Calculated properties

- Cl6Na2Sn in Fm-3m, cubic: BLYP computed energy gap 2.1 eV
- Ba2MoNbO6 in Fm-3m, cubic: WC (remark: not the ground state) magnetic moment 0.0 μ_B/atom
- AuSb2Si4 in C2/m, monoclinic, -1% biaxial strain in the (001) plane: r²SCAN density of states within about 0.2 eV of the Fermi energy 0.271 states/eV per atom, strain energy 2.278 meV atom⁻¹, average of the two in-plane principal stresses (tension taken as positive) -1.697 GPa
- C6N4 in P2_1/c, monoclinic, at 6 GPa: r²SCAN+rVV10 computed energy gap 1.9 eV
- AsHInRb in P6_3mc, hexagonal: MACE-MPA-0+D3(BJ) (machine-learned potential) (remark: without LO-TO splitting) ω_max(Γ) 1357 1/cm
- SrPd3Li2 in P6/mmm: M11-L density of states within about 0.2 eV of the Fermi energy 0.225 states/eV per atom
- CCrFe2Sn in P4/mmm, tetragonal, -2% biaxial strain in the (001) plane: GGA-PBEsol (remark: doubtful) magneto-crystalline anisotropy energy per atom (positive values indicate an easy axis) -0.036 meV atom⁻¹, magneto-crystalline anisotropy energy (MAE) per volume (positive values favour an easy axis) -0.521 MJ/m³
- Ag2AuPt in R-3m, rhombohedral, -2.4% uniaxial strain along [0001]: r²SCAN V/N 17 Å3/atom
- Al2AsP in P-4m2, tetragonal: r²SCAN ρ 3.067 g/cc, average nearest-neighbor distance 2.400 Å, lattice parameter along the a axis 3.941 Å, c lattice constant 5.572 Å, mean Al-site bond distance (CN = 4) 2.413 Å
- Br2Pt in Pa-3, cubic: BEEF-vdW V/N 24 Å3/atom
- orthorhombic B4Fe: PBEsol+DMFT largest screened d-shell local moment in the paramagnetic phase 0.162 μ_B, largest equal-time local magnetic moment of any d shell 1.597 μ_B, ratio of the quasiparticle effective mass to the band mass 1.173
- Al3Ga2P5 in R3m, rhombohedral, +3.6% uniaxial strain along [11-20], other dimensions held: r²SCAN average nearest-neighbor distance 2.379 Å, shortest P–neighbor distance in the first coordination shell 2.377 Å, longest P–neighbour distance in the first coordination sphere 2.412 Å
- H2O5V2 in C2/m, monoclinic, +2.4% biaxial strain in the (001) plane: PBEsol+DMFT computed energy gap 0.0 eV [observed: H2O5V2 (C2/m): optical gap 1.2 eV (nanostructure, absorption onset from reflectance)]
- HfTi3O8 in Immm, -0.8% uniaxial strain along [100]: GGA-PBEsol V/N 11 Å3/atom
- wurtzite CdSe: GGA-PBEsol (remark: doubtful: it includes the strain energy of another functional's geometry) enthalpy of formation -0.6 eV atom⁻¹ [observed: formation enthalpy -144.8 kJ/mol]
- PtS6TiZr in P3m1, trigonal: rev-vdW-DF2 (remark: doubtful: the gap is so narrow that the bands may be crossed or inverted) computed minimum vertical band gap 0.246 eV